First-principles data

compound  symmetry  system  functional  remark  result  expt.
ordered Ge0.25Si0.75  P-4m2, no. 115  -1.5% biaxial strain in the (001) plane  PET-OMat-S (machine-learned potential)  without LO-TO splitting  ω_max(Γ) 489 1/cm  Ge0.25Si0.75 (diamond-type random alloy, Fd-3m): highest zone-centre phonon = 502 cm⁻¹ (film, 300 K, Raman scattering)
Co3Sn2S2  R-3m, no. 166  -1% biaxial strain in the (11-20) plane  DFT (PBEsol)  -  perpendicular strain ε_⊥ along the (11-20) normal 0.834 %  -